Simulation summary

[PBE] Ti4VCN4 in Immm: calculated bandgap = 0.0 eV
[HSE06] GdYbAl2O6 in P-3m1, at 10 GPa (remark: 4f levels left out): calculated bandgap = 5.5 eV
[PBE] Cd2SSe in P3m1: calculated bandgap = 0.7 eV
[r2SCAN+rVV10] fct PtFe: calculated bandgap = 0.0 eV
[LDA] cubic Laves phase TaCo2, in the unit cell of ZrCo2: calculated bandgap = 0.0 eV
[optB86b-vdW] TiTaNb2N4 (titanium tantalum niobium nitride) in P4/mmm, P = 3 GPa: calculated bandgap = 0.0 eV
[rev-vdW-DF2] WMo3O12 (tungsten molybdenum oxide) in Pm, +1.8% shear deformation between [100] and [001]: calculated bandgap = 1.4 eV
[LDA (VWN)] YN (yttrium nitride) in P-6m2: calculated bandgap = 0.0 eV; vs experiment: YN (Fm-3m): band gap 1.5 eV
[LDA] BaPbHf2O6 (barium lead hafnium oxide) in P4/mmm, P = 5 GPa: calculated bandgap = 3.5 eV
[HSE06] antiperovskite Ca3SnO in Pm-3m, +0.75% biaxial strain in the (001) plane: calculated bandgap = 0.4 eV
[HSE06@PBE] Zr3Ge3N8 in R3, under biaxial strain of -1% in the (0001) plane: calculated bandgap = 3.5 eV
[LDA] RbInS2 (rubidium indium sulfide) in I-42d, in the unit cell of KInS2: calculated bandgap = 2.1 eV
[SCAN] Fe-Co-Pd compound Fe2CoPd in P4/mmm, uniaxially strained by -3.6% along [001]: calculated bandgap = 0.0 eV
[AM05] InGa4P3As2 in R3m: calculated bandgap = 0.8 eV
[BLYP] Rh-Cu-Al compound RhCuAl2 in P4mm, under biaxial strain of +2% in the (001) plane: calculated bandgap = 0.0 eV
[r2SCAN] SrZn2Sb2 (strontium zinc antimonide) in P-3m1, P = 6 GPa: calculated bandgap = 0.2 eV; vs experiment: SrZn2Sb2 (P-3m1) at ambient pressure: band gap 0.27 eV (polycrystal, thermal gap from the Seebeck maximum)
[PBEsol] TiSiC2 in P3m1, P3m1 order with 12% unlike pairs: calculated bandgap = 0.6 eV
[PBEsol] Cs3LuI3Br3 in R3m, at 1 GPa: calculated bandgap = 3.7 eV
[WC] CuAlC2O6 in R-3, +1.5% biaxial strain in the (0001) plane, other dimensions held: calculated bandgap = 1.3 eV
[rVV10] hexagonal GeSb4Te7 in P-3m1, under biaxial strain of -1% in the (0001) plane: calculated bandgap = 0.2 eV; vs experiment: GeSb4Te7 (amorphous): optical gap 0.5 eV (film, optical transmission)
[HSE06] Ga2TeSe in P-6m2: calculated bandgap = 0.9 eV; vs experiment: GaTe0.5Se0.5 (alloy, monoclinic, C2/m): band gap 1.8 eV (nanostructure, photoluminescence)
[PBE] Cu2CaO2 (copper calcium oxide) in I4_1/amd: calculated bandgap = 1.5 eV
[PBE0] Ga5P2As2Sb in I-4m2, under biaxial strain of +3.6% in the (001) plane: calculated bandgap = 1.5 eV
[PBE] Mo2Nb3N5 in R-3m: calculated bandgap = 0.0 eV